| crystal | symmetry | case | experimental value | method | remark | result |
|---|---|---|---|---|---|---|
| Cr4GaCuTe8 | #216 | - | - | r2SCAN meta-GGA | - | volumetric mass density 6.17 g/cm^3; decomposition energy (negative if stable) -2 meV per atom; cohesive energy of the solid 3.20 eV atom⁻¹; DOS at the Fermi level 0.08 per eV per atom |
| V9O17 | #2 | - | - | r2SCAN+U | - | E_form -2.5 eV atom⁻¹ |
| AlCo2Sc2(0 1 3) | #71 | - | - | r2SCAN meta-GGA | - | work function φ 3.6 eV |
| Ga3Y2Ge | #25 | - | - | r2SCAN meta-GGA | - | E_form -0.8 eV atom⁻¹ |
| Zr2Sb | #139 | - | - | r2SCAN meta-GGA | - | volumetric mass density 7.42 g/cm^3; decomposition energy (negative if stable) -26 meV per atom; cohesive energy of the solid 5.37 eV atom⁻¹; DOS at the Fermi level 0.63 per eV per atom |
| SnHgK2Se4 | #121 | - | - | AMSET without the carriers' screening of phonons (r2SCAN's bands fitted to HSE06's, with spin-orbit coupling) | - | p-type carrier mobility at 600 K computed with AMSET 2 cm²/Vs; AMSET-calculated p-type power factor maximized over carrier concentration at 600 K 3.3 μW/(cm K²); AMSET-predicted Seebeck coefficient α at nh = 10¹⁹ cm⁻³ and T = 600 K 484 μV/K; peak p-type ZT at 600 K with an assumed lattice thermal conductivity 0.18; second-best-axis μp at 600 K computed with AMSET 2 cm²/Vs; Fröhlich scattering rate for holes in the pristine material at 600 K 484.6 per ps |
| Bi5Sn2Ba4 | #139 | - | - | r2SCAN meta-GGA | - | width of the spectral range with hyperbolic behavior 2.24 eV; chroma C* 10; lightness in CIE L*a*b* colour space 83; a* 2; b* component in CIE L*a*b* color space 10; minimum plasma energy over polarizations 0.22 eV |
| monoclinic aluminum niobate | - | - | - | MPB, on r2SCAN with the gap of HSE06 | - | minimum pitch between two waveguides at 1550 nm 2479 nm |
| Sc2SeS2(0 0 1) | #70 | - | - | r2SCAN meta-GGA | - | surface energy γ 0.6 J/m^2 |
| ZrHf2O | #9 | - | - | anisotropic Eliashberg theory in r2SCAN | - | r2SCAN superconducting critical temperature from the anisotropic Eliashberg equations 0.0 K |
| Sn3Ti5 | #193 | - | - | r2SCAN+rVV10 | - | volumetric mass density 6.58 g/cm^3; decomposition energy (negative if stable) 1 meV per atom; cohesive energy of the solid 4.80 eV atom⁻¹; DOS at the Fermi level 0.67 per eV per atom |
| Pt5AlSb | P4/mmm | - | - | r2SCAN meta-GGA | - | volumetric mass density 15.98 g/cm^3; decomposition energy (negative if stable) -5 meV per atom; cohesive energy of the solid 5.49 eV atom⁻¹; DOS at the Fermi level 0.16 per eV per atom |
| zinc germanate | #74 | - | - | r2SCAN+U | - | four-phonon contribution to the total scattering rate of heat-carrying phonons at 300 K (BTE, r2SCAN+U) 5.0 %; proportion of r2SCAN+U κ_lat remaining with grain-boundary scattering in 50 nm grains at 300 K 44.6 % |
| Ga3Ra3N5 | #15 | - | - | HSE06 hybrid DFT | - | calculated energy band gap 1.9 eV |
| cubic perovskite MoNaO3 | - | - | - | r2SCAN meta-GGA | - | minimum plasma energy over polarizations 5.19 eV; ratio of the second-largest to the largest principal plasma energy 1; solar absorptivity of a planar surface 32 %; light transmittance τv of a layer of thickness 10 nm under daylight illumination 97 %; LSPR quality factor −ε′/ε″ (λ = 633 nm) 5.60; reflectance (633 nm) 85 % |
| chromium(III) telluride | #163 | - | - | r2SCAN+DMFT at 600 K with a fixed double counting | sensitive to the assumed scattering | DMFT power factor in the paramagnetic state at 600 K 0.4 μW/(cm K²) |
| In11S16 | #115 | - | - | phonons alone in r2SCAN, at 300 K | - | electronic mean free path ℓ at T = 300 K from r²SCAN, with any spin–orbit coupling correction included 4.3 nm; phonon contribution to the electrical resistivity at 300 K at the r2SCAN level, with any spin-orbit coupling (SOC) correction included 170.60 micro-ohm cm |
| B2 thallium chloride | - | - | formation enthalpy = -204.1 kJ/mol, or -1.058 eV/atom (298 K) | PBE0 | - | E_form -1.1 eV atom⁻¹ |
| ZnAgLaAs2 | #10 | - | - | HISS | - | calculated Eg (HISS) 0.75 eV; calculated excess of the smallest direct bandgap over the fundamental bandgap at the HISS level 0.22 eV |
| Al8SiO14 | #26 | - | - | r2SCAN meta-GGA | - | total magnetic moment per atom 0.0 μB per atom |
| Mg3Ti2O7 | Cmc21 | (010) surface | - | r2SCAN meta-GGA | - | surface energy γ 1.2 J/m^2 |
| calcium magnesium tungstate | #14 | - | volume = 11.60 Å³/atom (293 K, diffraction) | r2SCAN meta-GGA | - | volume 12 Å³ per atom |
| Sr3Na2P4 | #14 | - | - | HSE06 hybrid DFT | - | calculated minimum direct band gap 1.93 eV |
| SnLa2Si2 | #127 | - | - | r2SCAN+rVV10 | - | total magnetic moment per atom 0.0 μB per atom |
| AlGa2Mn3(1 3 1) | #65 | - | - | r2SCAN meta-GGA | - | surface energy γ 1.3 J/m^2 |
| In8Ba8O19 | #8 | temperature: 300, mass of: Ba, mass: 226.0 | - | Boltzmann equation in r2SCAN, with Ba's mass set to 226 | - | r2SCAN Boltzmann-transport lattice thermal conductivity κ_lat at 300 K, averaged over x, y and z, with the mass of one element artificially changed 1.79 W m⁻¹ K⁻¹; r2SCAN Boltzmann-transport lattice thermal conductivity κl along the best-conducting direction at 300 K after mass substitution on one element 2.04 W m⁻¹ K⁻¹; r2SCAN BTE phonon thermal conductivity κph in the direction of poorest heat conduction at 300 K, with one element assigned a different mass 1.58 W m⁻¹ K⁻¹; lattice thermal conductivity anisotropy κ_max/κ_min at 300 K with one element's mass changed (BTE, r2SCAN) 1.29; orientationally averaged lattice thermal conductivity κl at 300 K with monoisotopic elements and mass substitution on one species (Peierls–Boltzmann equation, r2SCAN) 1.79 W m⁻¹ K⁻¹; average phonon linewidth-to-frequency ratio at 300 K from the r2SCAN Boltzmann transport equation with the mass of one element modified 3.99 % |
| CdAg2O4 | #141 | - | - | HSE06 hybrid DFT | - | a-axis lattice thermal conductivity at 300 K (BTE, HSE06) 22.63 W m⁻¹ K⁻¹; lattice thermal conductivity along the b axis at 300 K from the Boltzmann transport equation with HSE06 22.63 W m⁻¹ K⁻¹; c-axis κl at T = 300 K obtained by solving the BTE at the HSE06 level 2.52 W m⁻¹ K⁻¹; phonon mean-free-path at a normalised accumulated thermal conductivity of 0.5 at 300 K (Peierls–Boltzmann equation, HSE06) 41.2 nm; directionally averaged lattice thermal conductivity κL of the isotopically pure crystal at 300 K from the HSE06 phonon BTE 16.19 W m⁻¹ K⁻¹; Γ_4ph/Γ_total of heat-carrying modes (300 K, BTE, HSE06) 9.5 % |
| GeSi2Se6 | #15 | - | - | strained cells' levels (r2SCAN, without spin-orbit coupling) | - | deformation potential constant for holes 1.4 eV |
| GaLiGe | #186 | ion: Li, by: vacancy, directions: 1 | - | r2SCAN (on a learned potential's structures, which DFT didn't relax again where its forces were small, with any size correction from that potential's own relaxations) | - | V_Li hopping barrier E_mig for the easiest percolating pathway 0.49 eV |
| NiFe7 | #229 | - | - | phonons alone in PBEsol, with the spins held in order, at 300 K | - | electronic mean free path ℓ (300 K, phonon scattering only) 13.0 nm; ρph(300 K) 8.55 micro-ohm cm |
| InPd2Y(10-11) | #194 | - | - | r2SCAN meta-GGA | - | work function φ 3.2 eV |
| InGeTe3 | #148 | - | - | DFT (PBEsol) | - | rigidity modulus 13 GPa; modulus of elasticity 34 GPa |